crystal, symmetry, expt., method, volume [Å³/atom]
NbS5V, "P21/m, no. 11", -, r2SCAN+D3(BJ)-ATM, 19
AsNOSi2, "P21, no. 4", -, SevenNet-0 (machine-learned potential), 16
BiCsN, "C2/m, no. 12", -, DFT (r2SCAN), 38
BrCsF6, "R-3, no. 148", volume 17.48 Å³/atom (diffraction), DFT (r2SCAN), 18
AsPt10SbSc2, "I4/mmm, no. 139", -, vdW-DF3-opt1, 17
Cd4Mg2S4SeTe, "Cm, no. 8", -, DFT (r2SCAN), 27
B2MoNi, "P21/m, no. 11", -, DFT (r2SCAN), 9
1T'-TaTe2, C2/m, volume 26.32 Å³/atom (diffraction), BEEF-vdW, 28
β-CuI, "P-3m1, no. 164", CuI (F-43m): volume 29.08 Å³/atom (diffraction), HSE06+D3, 28
Au5Cu4Ga2, "C2/m, no. 12", -, DFT (PBEsol), 15
L12 Ni3Pt, "Pm-3m, no. 221", -, DFT (r2SCAN), 12
HfN2Zr, "P-6m2, no. 187", -, DFT (r2SCAN), 12
Ag2O3Te, "P21/c, no. 14", volume 15.13 Å³/atom (diffraction), DFT (r2SCAN), 15
RhTa, "P4/mmm, no. 123", -, r2SCAN+SOC, 16
SnPbSi4Ge6, C2, -, mBEEF, 24
BaGa2IrPt, "P4/nmm, no. 129", -, PET-OMat-S (machine-learned potential), 21
NbMoW5, Cm, -, DFT (r2SCAN), 16
O2Sr, "Immm, no. 71", O2Sr (I4/mmm): volume 13.76 Å³/atom (diffraction), r2SCAN+rVV10, 15
La10N2O4SSe7, "Cm, no. 8", -, SevenNet-0 (machine-learned potential), 24
D0a MoNi3, -, volume 11.90 Å³/atom (diffraction), PET-OMat-S (machine-learned potential), 12
Cd3S3Te2Zn2, "I-4m2, no. 119", -, Stillinger-Weber (force field), 26
SSiY2, "I41/amd, no. 141", -, DFT (PBEsol), 22
Co2Ge4Ni2Ti3Zr, "Pm, no. 6", -, r2SCAN+rVV10, 14
La2LuO4Te2Y, "Amm2, no. 38", -, DFT (r2SCAN), 21
Ge4Nb4PdPt3, "Pm, no. 6", -, PET-OMat-S (machine-learned potential), 16
IrPtSn4, "P4/mmm, no. 123", -, r2SCAN+rVV10, 22
BaHSe2Y, "P4/mmm, no. 123", -, SG4, 26
CdS2Se2Zn3, "Cm, no. 8", -, PET-OMat-S (machine-learned potential), 23
Ag3Br6ClI2, "C2/m, no. 12", -, hybrid DFT (HSE06), 33
GaLa2Pd6, "C2/m, no. 12", -, MACE-MPA-0 (machine-learned potential), 20
KAu, Pm-3m, -, DFT (PBEsol), 29
In3Se, R-3m, -, DFT (r2SCAN), 27